- Pd3Tl [Pm-3m]: r2SCAN meta-GGA bulk modulus 148 GPa, shear modulus 23 GPa, Young's modulus 66 GPa
- BiBa<sub>3</sub>O [Pm-3m]: r2SCAN+rVV10 bulk modulus 44 GPa, shear modulus 24 GPa, Young's modulus 62 GPa
- SrBaO<sub>2</sub> [P4mm]: r2SCAN meta-GGA bulk modulus 79 GPa, shear modulus 43 GPa, Young's modulus 110 GPa
- BiAgSr [P4/nmm]: r2SCAN+rVV10 bulk modulus 44 GPa, shear modulus 22 GPa, Young's modulus 57 GPa
- BaSeS [P-1]: r2SCAN+rVV10 bulk modulus 38 GPa, shear modulus 14 GPa, Young's modulus 37 GPa
- rocksalt TaC [Fm-3m]: r2SCAN+rVV10 bulk modulus 346 GPa, shear modulus 236 GPa, Young's modulus 576 GPa; vs expt.: bulk modulus 344 GPa (room-temperature experiment of Brown et al. 1966), shear modulus 216 GPa (room-temperature experiment of Brown et al. 1966), Young's modulus 487 GPa (nanoindentation)